First-principles data

* HfTiH3 in Cmme, no. 67: DFT-r2SCAN (remark: the magnetic order is undecided) largest atomic moment 0.23 μB, magnetisation 0.11 T, size of the spin polarisation at Fermi level 12 %, lead of parallel spins over the best other order 4 meV per magnetic atom
* ThMn2Al5 in Immm, no. 71: DFT-r2SCAN largest atomic moment 3.04 μB, magnetisation 0.48 T, size of the spin polarisation at Fermi level 29 %, lead of parallel spins over the best other order 14 meV per magnetic atom
* MoFeP in Pnma, no. 62: DFT-r2SCAN (remark: the magnetic order is undecided) largest atomic moment 0.44 μB, magnetisation 0.00 T, size of the spin polarisation at Fermi level 0.0 %, lead of parallel spins over the best other order -4 meV per magnetic atom
* cubic cesium sodium iron chloride: r2SCAN+rVV10 largest atomic moment 4.00 μB, magnetisation 0.00 T, lead of parallel spins over the best other order -7 meV per magnetic atom; vs measured: ordered moment 3.4 μB (for Fe, 1.5 K, neutron powder diffraction)
* BaCoPtGe2 in I-4m2, no. 119: DFT-PBEsol largest atomic moment 0.88 μB, magnetisation 0.00 T, size of the spin polarisation at Fermi level 0.0 %, lead of parallel spins over the best other order -7 meV per magnetic atom
* VMnCo3Sn in P3m1: DFT-r2SCAN largest atomic moment 3.43 μB, magnetisation 1.06 T, size of the spin polarisation at Fermi level 100 %, lead of parallel spins over the best other order 55 meV per magnetic atom
* double perovskite BaHoCo2O5 in P4/mmm, no. 123: DFT-r2SCAN (remark: 4f moments left out) largest atomic moment 2.33 μB, magnetisation 0.00 T, size of the spin polarisation at Fermi level 0.0 %, lead of parallel spins over the best other order -93 meV per magnetic atom
* Na2Sm3Hg2Tl2 in I4/mmm, no. 139: DFT-r2SCAN (remark: 4f moments left out) largest atomic moment 0.14 μB, magnetisation 0.02 T, size of the spin polarisation at Fermi level 5 %, lead of parallel spins over the best other order 10 meV per magnetic atom
* LiMnF3 in R3c, no. 161: r2SCAN+U largest atomic moment 4.23 μB, magnetisation 0.00 T, lead of parallel spins over the best other order -15 meV per magnetic atom
* ordered Fe3Sn0.5Ge0.5 in P4/mmm, no. 123: DFT-r2SCAN largest atomic moment 2.78 μB, magnetisation 1.75 T, size of the spin polarisation at Fermi level 0.0 %, lead of parallel spins over the best other order 75 meV per magnetic atom
* niobium dioxide (NbO2) in P6_3/mmc, no. 194: DFT-r2SCAN (remark: the magnetic order is undecided) largest atomic moment 0.29 μB, magnetisation 0.00 T, size of the spin polarisation at Fermi level 0.0 %, lead of parallel spins over the best other order -2 meV per magnetic atom
* La3GaN in Cmcm, no. 63: DFT-r2SCAN largest atomic moment 0.10 μB, magnetisation 0.08 T, size of the spin polarisation at Fermi level 30 %
* Eu3Rh8B6 in Fmmm: DFT-r2SCAN largest atomic moment 6.71 μB, magnetisation 1.01 T, size of the spin polarisation at Fermi level 55 %, lead of parallel spins over the best other order 7 meV per magnetic atom
* CaSmCuNiO6 in R3, no. 146: DFT-r2SCAN (remark: 4f moments left out) largest atomic moment 0.77 μB, magnetisation 0.00 T, lead of parallel spins over the best other order -35 meV per magnetic atom
* YFe2Al2 in I4/mmm, no. 139: DFT-r2SCAN largest atomic moment 2.36 μB, magnetisation 0.00 T, size of the spin polarisation at Fermi level 0.0 %, lead of parallel spins over the best other order -57 meV per magnetic atom
* NaNi3SnS2 in R-3m: DFT-r2SCAN (remark: the magnetic order is undecided) largest atomic moment 0.38 μB, magnetisation 0.00 T, size of the spin polarisation at Fermi level 0.0 %, lead of parallel spins over the best other order -1.9 meV per magnetic atom
* beta2-Na2UF6: r2SCAN+U largest atomic moment 1.68 μB, magnetisation 0.00 T
* Li2V8Au3H7 in I-4m2, no. 119: DFT-r2SCAN largest atomic moment 1.45 μB, magnetisation 0.00 T, size of the spin polarisation at Fermi level 0.0 %
* LiFeCr2O6 in R3, no. 146: r2SCAN+U (remark: the magnetic order is undecided) largest atomic moment 3.88 μB, magnetisation 0.12 T, size of the spin polarisation at Fermi level 100 %, lead of parallel spins over the best other order -6 meV per magnetic atom
* Fe3Mo2S3 in Imm2, no. 44: DFT-r2SCAN (remark: the magnetic order is undecided) largest atomic moment 1.03 μB, magnetisation 0.04 T, size of the spin polarisation at Fermi level 48 %, lead of parallel spins over the best other order 0.0 meV per magnetic atom
* C15 ZrZn2 in Fd-3m: DFT-PBEsol largest atomic moment 0.48 μB, magnetisation 0.19 T, size of the spin polarisation at Fermi level 52 %, lead of parallel spins over the best other order 19 meV per magnetic atom; vs measured: saturation magnetisation 0.04 T
* Li2MnWO6 in R3, no. 146: DFT-r2SCAN largest atomic moment 2.39 μB, magnetisation 0.00 T, lead of parallel spins over the best other order -7 meV per magnetic atom
* TlCrS2 in R-3m, no. 166: r2SCAN+rVV10 (remark: the magnetic order is undecided) largest atomic moment 2.82 μB, magnetisation 0.43 T, size of the spin polarisation at Fermi level 84 %, lead of parallel spins over the best other order 2 meV per magnetic atom; vs measured: TlCrS2 (phase not stated): saturation moment per atom 0.497 μB (powder, 3 K)
* ilmenite-type nickel titanate: r2SCAN+U largest atomic moment 1.66 μB, magnetisation 0.00 T, lead of parallel spins over the best other order -2 meV per magnetic atom; vs measured: ordered moment 2.25 μB (for Ni), saturation moment per atom 0.446 μB (in a saturating field, 1.5 K, pulsed-field magnetisation)